Simulation summary

[GGA-PBEsol] Co3Cu [P4/mmm, #123]: density of states within about 0.2 eV of the Fermi energy = 1.081 states/eV per atom, mean carrier speed at the Fermi energy = 2.882 10⁵ m/s, electron spin polarization in an energy window around EF = -71.41 %, Hill shear modulus = 92.83 GPa, Young's modulus (Voigt–Reuss–Hill average) = 243.4 GPa, elastic stiffness coefficient c11 = 360.5 GPa
[HISS] YAuO2 [R-3m, #166]: computed lowest direct bandgap = 3.948 eV, mh* (harmonic average over directions) = 0.557 m_e
[HSE] Sr3Bi2 [P-3m1], (11-20) surface, 5.6 Å film: mean nearest-neighbour distance = 3.394 Å, slab thickness d between the centres of the outermost atoms = 3.060 Å, smallest interatomic separation = 3.383 Å
[r2SCAN+SOC] K2LaReN4 [I-4, #82], (1 0 0) face, 15.2-Å-thick slab: conduction band minimum below the vacuum level = 1.39 eV
[r2SCAN+rVV10] ScFe4Al8 [I4/mmm, #139]: density of states within about 0.4 eV of the Fermi energy = 0.469 states/eV per atom, electron spin polarization in an energy window around EF = -35.05 %, maximum local spin moment = 1.956 μ_B; vs experiment: ordered moment = 1.19 μB (single crystal, for Fe, 8 K, single-crystal neutron diffraction)
[GGA-PBEsol] Y3CuSiSe7 [P63, #173], point defect Li(i)^{×}, periodic cell with 24 atoms (remark: doubtful): total spin moment per cell = 0.374 μ_B, maximum local spin moment = 0.053 μ_B
[MACE-MPA-0 (machine-learned potential)] U2Co2In [P4/mbm, #127], (1 0 0) face, 11.0-Å-thick slab: γ_surf = 1.58 J/m²
[GGA-PBEsol] Zr2RuPt3Si4 [P-4m2], Nb substituting for Zr, 1 in 8: density of states within about 0.4 eV of the Fermi energy = 0.303 states/eV per atom
[PBEsol+SOC] K2NaAg3C6N6 [P-31m, #162], point defect Va(N)^{×}, periodic cell with 36 atoms (remark: doubtful: differences from other cells or methods may come from unequal k-meshes, smearings or other settings): maximum local spin moment = 1.112 μ_B
[MACE-MPA-0 (machine-learned potential)] Ag2PbSnCl6 [R3, #146]: incompressibility = 21 GPa
[GGA-PBEsol] Ba2AuSb [Fm-3m, #225]: Hill shear modulus = 18.81 GPa, Young's modulus (Voigt–Reuss–Hill average) = 48.20 GPa, ν (Hill average) = 0.282, polycrystalline P-wave velocity = 2.892 km/s, isotropic aggregate VS = 1.594 km/s, Debye characteristic temperature from elastic data = 164.4 K
[GGA-PBEsol] Sr4Nb3O10 [I4/mmm, #139], point defect Y(Sr) (9-fold site), 1 out of 8: substitution energy = 0.84 eV